{"compound": "Bi2Ca2Sr2O", "space_group": "I4/mmm, #139", "method": "G0W0 from r2SCAN, with spin-orbit coupling where it matters, averaged at 300 K, over all directions", "average hole effective mass (G0W0) [m₀]": 0.263}
{"compound": "Cu2SiTe3", "space_group": "Cc, #9", "method": "r2SCAN meta-GGA", "D_calc [g/cc]": 5.73, "E_hull (compound itself excluded from the hull) [meV/atom]": 23, "cohesion energy [eV/atom]": 3.32, "measured": "Cu2SiTe3 (phase not stated): density 5.69 g/cm³ (300 K)"}
{"compound": "trirutile magnesium tantalate", "method": "r2SCAN meta-GGA", "enthalpy of formation [eV/atom]": -3.13}
{"compound": "germanium disulfide(112) surface", "space_group": "I-42d, #122", "method": "r2SCAN meta-GGA", "surface energy γ [J m-2]": 0.45}
{"compound": "Ga3Zr2(100) surface", "space_group": "Fdd2, #43", "method": "r2SCAN+rVV10", "E_vac − E_F [eV]": 3.92}
{"compound": "ZnRu3Nb2", "space_group": "Cmmm, #65", "method": "r2SCAN meta-GGA", "D_calc [g/cc]": 10.25, "E_hull (compound itself excluded from the hull) [meV/atom]": 3, "cohesion energy [eV/atom]": 5.89, "D(E_F) [per eV per atom]": 0.23}
{"compound": "Ca2Ir3O8", "space_group": "R-3m", "system": "(0001) surface", "method": "r2SCAN meta-GGA", "surface energy γ [J m-2]": 0.88}
{"compound": "Li3YIn4", "space_group": "R-3m", "method": "r2SCAN, intrinsic part, bands filled at 300 K", "unconventional spin Hall conductivity (r²SCAN, spin polarisation along the spin flow) [ħ/e S/cm]": 72, "σ_SH (r2SCAN) [ħ/e S/cm]": 156}
{"compound": "ordered In0.75Ga0.25P(211) surface", "space_group": "I-42m, #121", "method": "r2SCAN meta-GGA", "surface energy γ [J m-2]": 0.88}
{"compound": "double perovskite MoNiBa2O6", "method": "r2SCAN+U", "bulk modulus B_0 [GPa]": 144}
{"compound": "chalcopyrite-type zinc germanium phosphide", "system": "carriers: electrons", "method": "HSE06 hybrid DFT", "minimum eigenvalue of the electron effective mass tensor at the HSE06 level [m₀]": 0.29, "HSE06 conduction-band effective mass in the heavy-mass direction [m₀]": 0.44, "assured HSE06 electron DOS effective mass [m₀]": 0.98, "N_v*K* (electrons, HSE06)": 4.2, "assured N_v*K* for electrons (HSE06)": 4.2, "min[E_CB2(k) − E_CB1(k)] for k near the CBM (HSE06) [eV]": 0.00}
{"compound": "SnRb2As2", "space_group": "Ibam, #72", "method": "r2SCAN meta-GGA", "enthalpy of formation [eV/atom]": -0.55}
{"compound": "Sc2Pd", "space_group": "Fd-3m", "method": "r2SCAN meta-GGA", "enthalpy of formation [eV/atom]": -0.66}
{"compound": "PbTe3(10-3) surface", "space_group": "P2_1/m, #11", "method": "r2SCAN+rVV10", "surface energy γ [J m-2]": 0.30}
{"compound": "Pd3Li2B", "space_group": "P4_332, #212", "method": "r2SCAN meta-GGA", "computed energy gap [eV]": 0.00, "measured": "band gap 0 eV (a metal, no gap)"}
{"compound": "Mo2TaB2(201) surface", "space_group": "P4/mbm, #127", "method": "r2SCAN meta-GGA", "surface energy γ [J m-2]": 2.67}
{"compound": "LaMg5Ga2", "space_group": "Immm", "system": "(130) surface", "method": "r2SCAN meta-GGA", "surface energy γ [J m-2]": 0.91}
{"compound": "AuLuS2", "space_group": "P6_3/mmc, #194", "method": "HSE06 hybrid DFT", "computed energy gap [eV]": 2.59}
{"compound": "K2ThS3", "space_group": "C2/m", "method": "AMSET without the carriers' screening of phonons (r2SCAN's bands fitted to HSE06's, with spin-orbit coupling)", "electron mobility at 600 K (AMSET) [cm²/Vs]": 4, "maximum n-type power factor at 600 K (AMSET) [μW/(cm K²)]": 3.6, "AMSET-predicted Seebeck coefficient α at 600 K for 10¹⁹ cm⁻³ electron doping [μV K⁻¹]": -436, "peak n-type ZT at 600 K with an assumed lattice thermal conductivity": 0.19, "second-best-axis μ_n at 600 K computed with AMSET [cm²/Vs]": 4, "polar optical phonon scattering rate of electrons in the pure crystal at 600 K [per ps]": 509.6}
{"compound": "ZrCuSiAs-type ZnLaAsO", "method": "r2SCAN meta-GGA", "D_calc [g/cc]": 6.43, "E_hull (compound itself excluded from the hull) [meV/atom]": -130, "cohesion energy [eV/atom]": 4.86}
{"compound": "Ir3CaB2", "space_group": "P6/mmm, #191", "method": "r2SCAN meta-GGA", "bulk modulus B_0 [GPa]": 245}
{"compound": "PKU-5 (Al4B6O15)", "system": "temperature: 1600", "method": "PET-MAD, by classical dynamics", "mean α_L (300–1600 K) from uMLIP molecular dynamics [×10⁻⁶ K⁻¹]": 8.5}
{"compound": "ordered In0.5Al0.5Sb", "space_group": "P-4m2, #115", "method": "Boltzmann equation in r2SCAN+rVV10", "wave-like tunneling fraction of the lattice thermal conductivity at room temperature from the Boltzmann transport equation with r2SCAN [%]": 0.00, "ratio of maximum to minimum directional lattice thermal conductivity at room temperature from the Boltzmann transport equation with the r2SCAN functional": 1.26, "r2SCAN BTE phonon thermal conductivity κ_ph in the direction of poorest heat conduction at room temperature [W/mK]": 13.75, "mean relative phonon linewidth at room temperature (BTE, r2SCAN) [%]": 0.60, "average lattice thermal conductivity at room temperature from the Boltzmann transport equation with r2SCAN [W/mK]": 16.18}
{"compound": "Ga2Zn2Pr", "space_group": "I4/mmm, #139", "method": "r2SCAN, from the Fermi surface", "mean intraband plasma frequency [eV]": 5.29}